Calculated properties

* IrNi2Au(110) (Pmmm), 6.5 Å film: LDA theoretical band gap 0.00 eV
* Zn4Se3Te (Amm2): PBEsol hole mass (harmonic mean over directions) 0.207 m_e, shear modulus (Hill average) 27.29 GPa, Young's modulus (Hill average) 71.22 GPa, Poisson's ratio (Hill average) 0.305, longitudinal speed of sound in a polycrystal 4.216 km/s, transverse speed of sound in a polycrystal 2.234 km/s
* inverse Heusler Cr2CoAl: PBE (remark: doubtful) density of states within about 0.2 eV of the Fermi level 0.837 states/eV per atom, mean Fermi velocity 1.633 10⁵ m/s
* V2NbTa2C5(001) (Immm), 23.0 Å film: r²SCAN density of states within about 0.2 eV of the Fermi level 0.504 states/eV per atom
* MgGa3 (P63/mmc), Cd substituting for Mg, 1 in 6: r²SCAN density of states within about 0.4 eV of the Fermi level 0.387 states/eV per atom
* MnFePBr (Pmm2), sheet, 4 layers: rVV10 net moment 0.98 μB/atom
* CsTlP2S6(100) (Imm2), 10.6 Å film: PBE ionization energy 5.53 eV
* Sc2InN3(10-10) (P-3m1), 8.4 Å film: HSE06 electron affinity 3.22 eV
* AgInS2 (Ama2): PBEsol volume 23.9 Å³/atom; vs experiment: AgInS2 (R-3m): volume 19.76 Å³/atom (diffraction)
* YCl3 (C2/m), sheet, 2 layers: LDA (remark: doubtful) mean electron mass 1.58 m_e
* Li2AgP (P63/mmc): PET-OMat-S (machine-learned potential) shear modulus (Hill average) 31.37 GPa, Young's modulus (Hill average) 79.10 GPa, elastic constant C11 123.9 GPa, elastic constant C12 60.50 GPa, elastic constant C13 8.56 GPa, elastic constant C33 106.4 GPa
* GaNb4Se8 (F-43m), neutral gallium-on-niobium antisite defect (Ga_{Nb}), 26-atom cell, from the pure elements: WC (remark: doubtful: it includes the strain energy of another functional's geometry) defect formation energy 1.39 eV
* BiSbSeTe2, sheet: HSE06@PBE (remark: doubtful) ionization energy 5.95 eV
* Cd2BiSbGa2S8 (C2): SevenNet-0 (machine-learned potential) highest zone-centre vibration of the computed cell 303.1 cm⁻¹
* BaGa5 (P6/mmm): r²SCAN (remark: doubtful) density of states within about 0.4 eV of the Fermi level 0.422 states/eV per atom
* Al2AsBi (P3m1), (11-20) surface, 6.4 Å film: PBE ionization energy 4.53 eV
* Hf2Ta3C5 (I4/mmm): MACE-MPA-0 (machine-learned potential) shear modulus (Hill average) 226.5 GPa, Young's modulus (Hill average) 555.8 GPa, elastic constant C11 635.1 GPa, elastic constant C12 222.1 GPa, elastic constant C13 160.2 GPa, elastic constant C33 698.0 GPa
* Sb2SeTe2 (R-3m): r²SCAN+D4 (remark: doubtful: it includes the strain energy of another functional's geometry) energy of formation -0.15 eV/atom
* InAl2P2As(11-20) (P3m1), 8.0 Å film: PBEsol mean distance to the nearest neighbour 2.391 Å, distance between the film's outermost nuclei 6.751 Å, shortest distance between two atoms 2.340 Å
* oP10-FeB4(010), 7.9 Å film: r²SCAN net moment 0.11 μB/atom
* HgCdSTe (P3m1), (11-20) surface, 8.7 Å film: r²SCAN mean distance to the nearest neighbour 2.573 Å, distance between the film's outermost nuclei 7.543 Å, shortest distance between two atoms 2.477 Å
* NbC(110) (F-43m), 8.5 Å film: PBEsol mean distance to the nearest neighbour 2.031 Å, distance between the film's outermost nuclei 6.837 Å, shortest distance between two atoms 2.008 Å
* HfSeS (Cm), sheet, 2 layers: PBE+D3(BJ) ionization energy 5.82 eV
* Ti2Nb5(110) (C2/m), 4.5 Å film: PET-OMAD-S (machine-learned potential) surface energy 2.16 J/m2
* InGa2As3 (Cm): LDA lattice constant a 7.048 Å, lattice constant b 12.19 Å, lattice constant c 4.060 Å
* tetragonal WSi2 (I4/mmm), Mo substituting for W, 1 in 9: PBEsol substitution energy -0.48 eV
* ZrMoSe4 (P-6m2), neutral oxygen interstitial (O_{i}), 24-atom cell: PBE density of states within about 0.4 eV of the Fermi level 0.157 states/eV per atom
* TaWS4 (Cm), sheet, 2 layers: PBE+D3(BJ) mean distance to the nearest neighbour 2.425 Å, height between the outermost atoms 9.100 Å, mean spacing of the layers 5.940 Å
* Sc4SeS5, neutral sulfur monovacancy (V_{S}) (site 1 of 5) in a sheet, 30-atom cell: HSE06 (remark: doubtful) electron affinity 4.89 eV
* NiCuSb2 (P-3m1), (11-20) surface, 8.1 Å film: PBEsol density of states within about 0.2 eV of the Fermi level 0.450 states/eV per atom
* GeSSe (P3m1): HSE06 theoretical smallest direct gap 1.499 eV
* Ge2SnN4 (Pm): HSE06@PBE theoretical band gap 2.37 eV